First-principles data

Formula, Space group, observed, Functional, Heat of formation [eV per atom]
YSn3, "I4/mmm, tetragonal", YSn3 (Pm-3m): formation enthalpy -209.2 kJ/mol (calorimetry), DFT (PBEsol), -0.48